Simulation summary

Te₂Se in R3m, #160, -1% biaxial strain in the (0001) plane by PBEsol on HSE06 bands + SOC → isotropically averaged electron mobility μ_e at 300 K 641.6 cm²/Vs, μ_n (∥ strain plane, avg., 300 K) 756.1 cm²/Vs, electron mobility μ_⊥ (perpendicular to the strained plane, T = 300 K) 412.7 cm²/Vs, μ_p at 300 K (isotropic average) 60.26 cm²/Vs, ⟨μ_h⟩ in the strained plane (300 K) 61.65 cm²/Vs, hole mobility μ_⊥ at 300 K (perpendicular to the strain plane) 57.49 cm²/Vs
NbRhGe in F-43m by PBEsol on HSE06 bands + SOC → isotropically averaged electron mobility μ_e at 300 K 920.8 cm²/Vs, μ_p at 300 K (isotropic average) 261.0 cm²/Vs
wurtzite SiGe in P63mc, at 3 GPa by PBEsol on HSE06 bands + SOC → isotropically averaged electron mobility μ_e at 300 K 547.5 cm²/Vs, basal-plane electron mobility at 300 K 742.2 cm²/Vs, electron mobility along the c axis at 300 K 157.9 cm²/Vs
aluminum telluride (Al₂Te₃) in P3m1, #156 by PBEsol on HSE06 bands + SOC → isotropically averaged electron mobility μ_e at 300 K 186.2 cm²/Vs, basal-plane electron mobility at 300 K 198.8 cm²/Vs, electron mobility along the c axis at 300 K 160.8 cm²/Vs, μ_p at 300 K (isotropic average) 24.82 cm²/Vs, 300 K ab-plane hole mobility μ_h 33.83 cm²/Vs, μ_h along c at 300 K 6.798 cm²/Vs
ordered In₀.₂₅Ga₀.₅Al₀.₂₅P in P4̄2m, #111, -0.5% biaxial strain in the (001) plane by PBEsol on HSE06 bands + SOC → isotropically averaged electron mobility μ_e at 300 K 218.7 cm²/Vs, μ_n (∥ strain plane, avg., 300 K) 190.8 cm²/Vs, electron mobility μ_⊥ (perpendicular to the strained plane, T = 300 K) 274.5 cm²/Vs, μ_p at 300 K (isotropic average) 135.1 cm²/Vs, ⟨μ_h⟩ in the strained plane (300 K) 135.0 cm²/Vs, hole mobility μ_⊥ at 300 K (perpendicular to the strain plane) 135.4 cm²/Vs
KBa₂SbO in P4/mmm, #123 by PBEsol on HSE06 bands + SOC → isotropically averaged electron mobility μ_e at 300 K 128.1 cm²/Vs, basal-plane electron mobility at 300 K 73.86 cm²/Vs, electron mobility along the c axis at 300 K 236.5 cm²/Vs, μ_p at 300 K (isotropic average) 123.7 cm²/Vs, 300 K ab-plane hole mobility μ_h 81.24 cm²/Vs, μ_h along c at 300 K 208.6 cm²/Vs
wurtzite beryllium selenide in P6₃mc, #186 by PBEsol on HSE06 bands + SOC (remark: doubtful) → isotropically averaged electron mobility μ_e at 300 K 242.0 cm²/Vs, basal-plane electron mobility at 300 K 200.3 cm²/Vs, electron mobility along the c axis at 300 K 325.4 cm²/Vs, μ_n (∥ strain plane, avg., 300 K) 262.8 cm²/Vs, electron mobility μ_⊥ (perpendicular to the strained plane, T = 300 K) 200.3 cm²/Vs, 300 K ab-plane hole mobility μ_h 389.9 cm²/Vs
BaGeP₂ in I4̄2d, #122 by PBEsol on HSE06 bands + SOC → isotropically averaged electron mobility μ_e at 300 K 131.3 cm²/Vs, basal-plane electron mobility at 300 K 144.3 cm²/Vs, μ_p at 300 K (isotropic average) 129.7 cm²/Vs, 300 K ab-plane hole mobility μ_h 113.0 cm²/Vs, μ_h along c at 300 K 163.3 cm²/Vs
2H-gallium phosphide by PBEsol on HSE06 bands + SOC → isotropically averaged electron mobility μ_e at 300 K 187.1 cm²/Vs, basal-plane electron mobility at 300 K 203.9 cm²/Vs, electron mobility along the c axis at 300 K 153.5 cm²/Vs, electron mobility parallel to the applied stress at 300 K 203.9 cm²/Vs, mean transverse electron mobility (⊥ to the loading axis, 300 K) 178.7 cm²/Vs, μ_p at 300 K (isotropic average) 238.9 cm²/Vs [observed: GaP (F-43m): electron mobility 200 cm²/(V s), electron mobility 160 cm²/(V s) (low-field), hole mobility 150 cm²/(V s) (300 K, handbook's upper value for pure samples); GaP (zincblende, F-43m): electron mobility 150 cm²/(V s) (300 K, intrinsic)]
MgZn₂O₃ in I4̄m2, #119, at 15 GPa by PBEsol on HSE06 bands + SOC → isotropically averaged electron mobility μ_e at 300 K 168.1 cm²/Vs, basal-plane electron mobility at 300 K 171.4 cm²/Vs, electron mobility along the c axis at 300 K 161.4 cm²/Vs
2H-tungsten ditelluride in P6₃/mmc, #194 by PBEsol on HSE06 bands + SOC → isotropically averaged electron mobility μ_e at 300 K 128.8 cm²/Vs, basal-plane electron mobility at 300 K 137.8 cm²/Vs, electron mobility along the c axis at 300 K 110.6 cm²/Vs, μ_p at 300 K (isotropic average) 703.2 cm²/Vs, 300 K ab-plane hole mobility μ_h 963.3 cm²/Vs, μ_h along c at 300 K 182.9 cm²/Vs
ordered Ga₀.₅Al₀.₅N in P4/mmm, #123, -2% biaxial strain in the (100) plane by PBEsol on HSE06 bands + SOC → isotropically averaged electron mobility μ_e at 300 K 1063 cm²/Vs, μ_n (∥ strain plane, avg., 300 K) 1120 cm²/Vs, electron mobility μ_⊥ (perpendicular to the strained plane, T = 300 K) 948.5 cm²/Vs [observed: Ga0.5Al0.5N (alloy, P63mc): electron mobility 33.6 cm²/(V s) (film, doped, 1.4e+18 carriers per cm³, 295 K, Hall mobility, van der Pauw Hall effect)]
ZrS3 in P21/m by PBEsol on HSE06 bands + SOC → isotropically averaged electron mobility μ_e at 300 K 51.03 cm²/Vs, μ_n (∥ strain plane, avg., 300 K) 72.14 cm²/Vs, electron mobility μ_⊥ (perpendicular to the strained plane, T = 300 K) 8.796 cm²/Vs, μ_p at 300 K (isotropic average) 31.84 cm²/Vs, ⟨μ_h⟩ in the strained plane (300 K) 42.46 cm²/Vs, hole mobility μ_⊥ at 300 K (perpendicular to the strain plane) 10.60 cm²/Vs [observed: electron mobility 10.3 cm²/(V s) (2.3e+16 carriers per cm³, 289 K, Hall mobility, Hall effect)]
ordered Mg₀.₅Cd₀.₅O in Pmmn, #59 by PBEsol on HSE06 bands + SOC → isotropically averaged electron mobility μ_e at 300 K 174.1 cm²/Vs
beta-tellurium trioxide, +1.2% biaxial strain in the (0001) plane by PBEsol on HSE06 bands + SOC → isotropically averaged electron mobility μ_e at 300 K 92.62 cm²/Vs, μ_n (∥ strain plane, avg., 300 K) 83.30 cm²/Vs, electron mobility μ_⊥ (perpendicular to the strained plane, T = 300 K) 111.3 cm²/Vs
GaBP₂ in R3m, #160, +1.5% uniaxial strain along [1-100] by PBEsol on HSE06 bands + SOC → isotropically averaged electron mobility μ_e at 300 K 530.0 cm²/Vs, electron mobility parallel to the applied stress at 300 K 613.5 cm²/Vs, mean transverse electron mobility (⊥ to the loading axis, 300 K) 488.3 cm²/Vs, μ_p at 300 K (isotropic average) 769.1 cm²/Vs, μ_p (∥ stress, 300 K) 556.7 cm²/Vs
zinc-blende boron phosphide in F4̄3m, #216, -2.4% biaxial strain in the (111) plane by PBEsol on HSE06 bands + SOC → isotropically averaged electron mobility μ_e at 300 K 745.0 cm²/Vs, μ_n (∥ strain plane, avg., 300 K) 613.8 cm²/Vs, electron mobility μ_⊥ (perpendicular to the strained plane, T = 300 K) 1007 cm²/Vs, μ_p at 300 K (isotropic average) 1747 cm²/Vs, ⟨μ_h⟩ in the strained plane (300 K) 2210 cm²/Vs, hole mobility μ_⊥ at 300 K (perpendicular to the strain plane) 821.0 cm²/Vs [observed: BP (F-43m): hole mobility 500 cm²/(V s) (1e+18 carriers per cm³, 295 K); unstrained BP (F-43m): electron mobility 40 cm²/(V s) (300 K)]
NaSbSe₂ in R3m, #160 by PBEsol on HSE06 bands + SOC → isotropically averaged electron mobility μ_e at 300 K 177.9 cm²/Vs, basal-plane electron mobility at 300 K 230.7 cm²/Vs, electron mobility along the c axis at 300 K 72.48 cm²/Vs, μ_p at 300 K (isotropic average) 17.93 cm²/Vs, 300 K ab-plane hole mobility μ_h 18.99 cm²/Vs, μ_h along c at 300 K 15.82 cm²/Vs
aluminum nitride (AlN) in F4̄3m, #216, +1.5% uniaxial strain along [001] by PBEsol on HSE06 bands + SOC → isotropically averaged electron mobility μ_e at 300 K 692.8 cm²/Vs, electron mobility parallel to the applied stress at 300 K 776.3 cm²/Vs, mean transverse electron mobility (⊥ to the loading axis, 300 K) 651.1 cm²/Vs, μ_p at 300 K (isotropic average) 35.99 cm²/Vs, μ_p (∥ stress, 300 K) 27.41 cm²/Vs, average hole mobility perpendicular to the stress at 300 K 40.28 cm²/Vs [observed: unstrained AlN (P63mc): electron mobility 426 cm²/(V s); unstrained AlN (wurtzite, P63mc): hole mobility 14 cm²/(V s) (highest value)]
AlBNP in Pmc2₁, #26, +3% biaxial strain in the (001) plane by PBEsol on HSE06 bands + SOC → isotropically averaged electron mobility μ_e at 300 K 167.7 cm²/Vs, μ_n (∥ strain plane, avg., 300 K) 209.6 cm²/Vs, electron mobility μ_⊥ (perpendicular to the strained plane, T = 300 K) 83.85 cm²/Vs, μ_p at 300 K (isotropic average) 161.8 cm²/Vs, ⟨μ_h⟩ in the strained plane (300 K) 197.2 cm²/Vs, hole mobility μ_⊥ at 300 K (perpendicular to the strain plane) 91.14 cm²/Vs
half-Heusler HfPtGe in F-43m, +0.8% biaxial strain in the (111) plane by PBEsol on HSE06 bands + SOC → isotropically averaged electron mobility μ_e at 300 K 62.98 cm²/Vs, μ_n (∥ strain plane, avg., 300 K) 65.14 cm²/Vs, electron mobility μ_⊥ (perpendicular to the strained plane, T = 300 K) 58.67 cm²/Vs, μ_p at 300 K (isotropic average) 274.4 cm²/Vs, ⟨μ_h⟩ in the strained plane (300 K) 178.2 cm²/Vs, hole mobility μ_⊥ at 300 K (perpendicular to the strain plane) 466.8 cm²/Vs
rutile germanium dioxide by PBEsol on HSE06 bands + SOC → isotropically averaged electron mobility μ_e at 300 K 427.6 cm²/Vs, basal-plane electron mobility at 300 K 375.4 cm²/Vs, electron mobility along the c axis at 300 K 532.1 cm²/Vs, electron mobility parallel to the applied stress at 300 K 532.1 cm²/Vs, mean transverse electron mobility (⊥ to the loading axis, 300 K) 375.4 cm²/Vs
wurtzite cadmium selenide, +2% uniaxial strain along [1-100] by PBEsol on HSE06 bands + SOC → isotropically averaged electron mobility μ_e at 300 K 720.8 cm²/Vs, electron mobility parallel to the applied stress at 300 K 727.2 cm²/Vs, mean transverse electron mobility (⊥ to the loading axis, 300 K) 717.6 cm²/Vs, μ_p at 300 K (isotropic average) 44.26 cm²/Vs, μ_p (∥ stress, 300 K) 29.95 cm²/Vs, average hole mobility perpendicular to the stress at 300 K 51.42 cm²/Vs [observed: unstrained CdSe (P63mc): electron mobility 650 cm²/(V s) (298 K), hole mobility 40 cm²/(V s) (300 K, Hall mobility, Hall effect)]
gamma-InSe in R3m by PBEsol on HSE06 bands + SOC → isotropically averaged electron mobility μ_e at 300 K 1036 cm²/Vs, basal-plane electron mobility at 300 K 870.9 cm²/Vs, electron mobility along the c axis at 300 K 1365 cm²/Vs, μ_n (∥ strain plane, avg., 300 K) 870.9 cm²/Vs, electron mobility μ_⊥ (perpendicular to the strained plane, T = 300 K) 1365 cm²/Vs, μ_p at 300 K (isotropic average) 126.5 cm²/Vs [observed: electron mobility 1390 cm²/(V s) (3.2e+14 carriers per cm³, in the basal plane, 295 K, Hall mobility, Hall effect); InSe (phase not stated): hole mobility 5 cm²/(V s)]